First-principles data

At the LDA level, vanadium(IV) telluride (space group R3m, rhombohedral) (external pressure of 0.5 GPa) (remark: doubtful: differences from other cells or methods may come from unequal k-meshes, smearings or other settings) shows an average DOS within approximately ±0.2 eV of the Fermi level of 0.799 states/eV per atom, a spin polarization P close to the Fermi level of -22.23 % and a maximum local spin moment of 0.556 Bohr magnetons. At the rev-vdW-DF2 level, MgCd2SnO4 (space group Imm2, orthorhombic) shows a formation energy from the elements of -1.38 eV/atom. At the r2SCAN level, Cr4NiGaS8 (space group F-43m, cubic) (remark: doubtful: the run may have ended in a false, metastable or unconverged electronic or spin state) shows an average DOS within approximately ±0.4 eV of the Fermi level of 0.266 states/eV per atom, a spin polarization P close to the Fermi level of -82.30 % and a maximum local spin moment of 2.877 Bohr magnetons. At the vdW-DF-C09 level, ordered Mg0.25Hg0.5Zn0.25Te (space group I-4, tetragonal) (remark: without LO-TO splitting) shows an ω_max(Γ) of 266 cm^-1. According to PBEsol, YRu3AlSn (space group P6/mmm, hexagonal) has a formation energy from the elements of -0.22 eV/atom. According to PBEsol, K2PdO2 (space group Immm, orthorhombic) has a calculated bandgap energy of 1.40 eV. At the SevenNet-l3i5 (machine-learned potential) level, Ni4Sn3Sb (space group C2/c, monoclinic) shows a transverse elastic wave velocity in the polycrystal of 1.990 km s⁻¹ and a Debye temperature ΘD from the average sound velocity of 257.5 K. At the GAM level, KBa2O6I (space group R-3) shows a conduction-band effective mass of 0.62 m_0. At the r2SCAN level, Sc6Mn3AlGa2C3 (space group C2/m, monoclinic) shows a min. C–1NN distance of 1.842 angstrom and a d_max from C to its first coordination shell of 1.848 angstrom. At the r2SCAN level, SrLaSn4 (space group P2/m, monoclinic) shows a formation energy from the elements of -0.57 eV/atom. At the r2SCAN level, CrRhF6 (space group P-31c, trigonal) shows a calculated bandgap energy of 1.67 eV. According to r2SCAN, ordered Sr0.5Ca0.5CuAs (space group P-3m1, trigonal) (uniaxial strain ε = +0.75% along [0001]) has an a-axis length of 4.202 angstrom, a unit cell dimension c of 8.317 angstrom, a volumetric mass density of 5.284 g/cm³, a mean distance to the closest neighbouring atom of 2.680 angstrom, a min. Ca–1NN distance of 3.118 angstrom and a d_max from Ca to its first coordination shell of 3.136 angstrom. According to GFN1-xTB (tight binding), Ge4Si5C3 (space group Pm, monoclinic) (external pressure of 4 GPa) has a volume per atom of 16.7 A^3/atom. At the rMS-RPBEl level, FeCo2Sn (space group P4/mmm, tetragonal) (remark: doubtful: it includes the strain energy of another functional's geometry) shows a formation energy from the elements of -0.07 eV/atom. At the WC level, Mg2PbSnSe4 (space group Pmm2, orthorhombic) shows a formation energy from the elements of -0.90 eV/atom. According to HSE06, chalcopyrite CuGaS2 (space group I-42d) (+1.5% uniaxial strain along [100]) has a calculated Eg (direct) of 2.166 eV, a harmonic average of the effective mass of holes over crystal directions of 0.507 m_0, an E(ε) − E(0) of 0.790 meV atom⁻¹ and a uniaxial stress (tension positive) of 0.985 GPa. Experimentally, unstrained CuGaS2 (chalcopyrite, I-42d) has a band gap of 2.5 eV. Experimentally, unstrained CuGaS2 (I-42d) has a hole mass of 0.69 m_e (single crystal, Hall-effect analysis). At the HSE06+D3(BJ) level, WSn3S4Te4 (space group P-6m2) (on the lattice of WMo3S4Te4) shows a calculated bandgap energy of 0.00 eV. At the r2SCAN level, ordered Ni3Si0.5Ge0.5 (space group P4/mmm, tetragonal) (uniaxial strain ε = -2% along [100]) shows an E(ε) − E(0) of 2.978 meV atom⁻¹ and a uniaxial stress (tension positive) of -4.157 GPa. According to HSE06, Bi2Si3O9 (space group P63/m, hexagonal) (+1.5% (10-10) biaxial strain, out-of-plane dimension fixed) has a calculated bandgap energy of 5.12 eV. According to HSE12, ordered Ba0.5Ca0.5Al2Se2Te2 (space group C222, orthorhombic) has a calculated Eg (direct) of 3.594 eV and a median photon energy hν for optical transitions of 6.300 eV. According to r2SCAN+D3(BJ), C7H4BrNS (space group P21, monoclinic) has a calculated bandgap energy of 2.63 eV. According to PBEsol, TlAu2BiCl6 (space group R-3, rhombohedral) (remark: doubtful: it relaxed to a cell whose proportions differ from the given one's by over 8%) has a conduction-band effective mass of 0.44 m_0. At the PET-OMat-S (machine-learned potential) level, Hf2FeCu3Al2 (space group P3m1, trigonal) shows a volume per atom of 15.0 A^3/atom. According to r2SCAN+D3(BJ), Sn2HfSe5S (space group Cm, monoclinic) has a volume per atom of 25.6 A^3/atom.